Boltzmann equation in r2SCAN+rVV10 predicts that Sc2SiTe [R-3m] has a ratio of coherence conductivity κ_c to total lattice thermal conductivity κ_L at 300 K (BTE with the r2SCAN functional) of 0.72 % and a mode-averaged phonon linewidth normalized by frequency at 300 K in r2SCAN with van der Waals corrections of 0.7 %.
Measurements on RbMg(CO3)F (P-62m) find a volume of 13.21 Å³/atom (293 K, diffraction). r2SCAN predicts that RbMg(CO3)F [P-62m, #189] has an atomic volume of 13 Å³/atom.